DFT results

| compound | space group | measured | theory | result |
|---|---|---|---|---|
| rutile GeO2 | - | band gap = 4.68 eV (rutile), density = 6.239 g/cm³ (α, tetragonal, 293 K) | hybrid DFT (HSE06) | computed smallest direct gap 3.82 eV; theoretical density 6.25 g/cm3; E_hull (compound itself excluded from the hull) -457 meV per atom |
| RbCuSe (rubidium copper selenide) | No. 194 | - | hybrid DFT (HSE06) | computed smallest direct gap 1.32 eV |
| Au2InAlTe4 | I-4 | - | hybrid DFT (HSE06) | computed smallest direct gap 0.57 eV |
| Si7As5 | No. 10 | - | hybrid DFT (HSE06) | computed smallest direct gap 1.75 eV |
| MnAl2O4 | P4122 | - | r²SCAN+U | computed smallest direct gap 3.21 eV |
| TiO2 (titanium oxide) | No. 59 | TiO2 (anatase, I41/amd): smallest direct gap = 3.98 eV (experiment quoted from earlier work); TiO2 (rutile, P42/mnm): density = 4.17 g/cm³ | B3LYP | computed smallest direct gap 4.90 eV; theoretical density 3.43 g/cm3 |
| MgSn2O5 (magnesium tin oxide) | No. 36 | - | hybrid DFT (HSE06) | computed smallest direct gap 3.88 eV; theoretical density 5.49 g/cm3; E_hull (compound itself excluded from the hull) 53 meV per atom |
| BaAg2GeTe4 | No. 121 | - | hybrid DFT (HSE06) | computed smallest direct gap 0.32 eV; theoretical density 5.88 g/cm3; E_hull (compound itself excluded from the hull) 6 meV per atom |
| NiZr(BO3)2 | No. 148 | - | r²SCAN+U | computed smallest direct gap 4.02 eV |
| Be5Te4Se | No. 44 | - | hybrid DFT (HSE06) | computed smallest direct gap 2.55 eV |
| Ba2YMgSb3 | P63/mmc | - | hybrid DFT (HSE06) | computed smallest direct gap 0.97 eV |
| Sr2Si5N8 | No. 31 | band gap = 4.68 eV (orthorhombic, powder, diffuse reflection spectroscopy), optical gap = 4.68 eV (at an unstated temperature, by diffuse reflection, on a powder) | hybrid DFT (HSE06) | computed smallest direct gap 4.50 eV; computed band gap in the presence of spin-orbit coupling 4.46 eV |
| K3Ta3O6(BO3)2 | P-62m | band gap = 4.0 eV (powder, polymerisable complex gel synthesis) | DFT (r2SCAN) | computed smallest direct gap 3.33 eV |
| ZnAlAsSe | No. 160 | - | hybrid DFT (HSE06) | computed smallest direct gap 2.47 eV |
| CaLa(O2)2F | P1 | - | hybrid DFT (HSE06) | computed smallest direct gap 5.47 eV |
| TiNb2V2O6 (titanium niobium vanadium oxide) | No. 63 | - | r²SCAN+U | computed smallest direct gap 1.21 eV |
| Ca4In2Te5 (calcium indium telluride) | No. 166 | - | hybrid DFT (HSE06) | computed smallest direct gap 1.49 eV |
| Rb3P6N11 | No. 100 | - | DFT (PBEsol) | computed smallest direct gap 1.98 eV |
| NaHg2InTe4 (sodium mercury indium telluride) | No. 82 | - | hybrid DFT (HSE06) | computed smallest direct gap 0.88 eV |
| Na5(IO3)4F·2H2O | I4 | - | hybrid DFT (HSE06) | computed smallest direct gap 4.81 eV |
| MgGeTe2 | No. 166 | - | hybrid DFT (HSE06) | computed smallest direct gap 1.75 eV; computed band gap in the presence of spin-orbit coupling 0.55 eV |
| Sr4PbTe5 (strontium lead telluride) | No. 166 | - | hybrid DFT (HSE06) | computed smallest direct gap 2.35 eV; computed band gap in the presence of spin-orbit coupling 1.56 eV |
| MnSnN2 (manganese tin nitride) | No. 33 | - | hybrid DFT (HSE06) | computed smallest direct gap 1.43 eV; theoretical density 5.93 g/cm3; E_hull (compound itself excluded from the hull) 64 meV per atom |
| LiAgIn2Te4 (lithium silver indium telluride) | No. 17 | - | hybrid DFT (HSE06) | computed smallest direct gap 1.57 eV |